Calculated properties

1. O7 W2 Y2 (R3m, No. 160): r²SCAN volume 12.2 Å³/atom
2. Ba2 S3 (I4₁md, No. 109): r2SCAN+rVV10 volume 28.5 Å³/atom
3. Ba2TeBr2 (P-3m1): r2SCAN+rVV10 volume 39.7 Å³/atom
4. MgIn₂S₄ (magnesium indium sulfide) (P4₁22, No. 91): r2SCAN+rVV10 volume 22.0 Å³/atom; vs observed: MgIn2S4 (Fd-3m): volume = 21.80 Å³/atom (diffraction)
5. Ag2 Al1 In1 Se4 (I4̄, No. 82): r²SCAN volume 26.3 Å³/atom
6. Cu2 Se2 Sn1 Te2 Zn1 (C2, No. 5): r2SCAN+rVV10 volume 25.4 Å³/atom
7. Co1 La3 Zn1 (Pmc2₁, No. 26): r²SCAN volume 26.8 Å³/atom
8. wurtzite gallium nitride: r²SCAN volume 11.4 Å³/atom; vs observed: volume = 11.52 Å³/atom (diffraction)
9. Ag2 Mn1 S4 Sn1 (I4̄, No. 82): r²SCAN volume 23.6 Å³/atom
10. 2H delafossite copper aluminum oxide: r²SCAN volume 9.9 Å³/atom; vs observed: volume = 9.99 Å³/atom (diffraction)
11. VZnAl2 (I4/mmm): r²SCAN volume 14.5 Å³/atom
12. Ga3 Sc3 Zn1 (Cmcm, No. 63): r²SCAN volume 18.9 Å³/atom
13. BiTe (bismuth monotelluride) (Fm3̄m, No. 225): r2SCAN+rVV10 volume 33.2 Å³/atom; vs observed: volume = 33.85 Å³/atom (diffraction)
14. Bi2 Mg3 Te1 (C2/m, No. 12): r2SCAN+rVV10 volume 26.9 Å³/atom
15. Rh1 Si1 Ti1 (Pnma, No. 62): r²SCAN volume 14.3 Å³/atom
16. S1 Sb1 (P3̄m1, No. 164): rev-vdW-DF2 volume 25.6 Å³/atom
17. anti-Ruddlesden-Popper Ca4Sb2O (I4/mmm): r²SCAN volume 25.5 Å³/atom; vs observed: volume = 25.53 Å³/atom (diffraction)
18. Co1 Ti1 Zr1 (Imma, No. 74): r²SCAN volume 16.1 Å³/atom
19. K₂S₃ (potassium trisulfide) (Cmc2₁, No. 36): r2SCAN+rVV10 volume 26.3 Å³/atom; vs observed: volume = 27.08 Å³/atom (diffraction)
20. zincblende cadmium sulfide: r2SCAN+rVV10 volume 25.0 Å³/atom; vs observed: volume = 24.81 Å³/atom (diffraction)
21. S1 Sb3 Te2 (P3̄m1, No. 164): r2SCAN+rVV10 volume 30.3 Å³/atom
22. Sb3 Y4 (R3̄m, No. 166), no spin: optB86b-vdW volume 30.6 Å³/atom; vs observed: Sb3 Y4 (I-43d): volume = 26.47 Å³/atom (diffraction)
23. Cr3 In1 Mn2 Se8 (R3̄m, No. 166): PBEsol volume 21.3 Å³/atom
24. MoTe₂ (molybdenum ditelluride) (P6₃/mmc, No. 194): HSE06+D3 volume 22.9 Å³/atom; vs observed: volume = 24.96 Å³/atom (diffraction)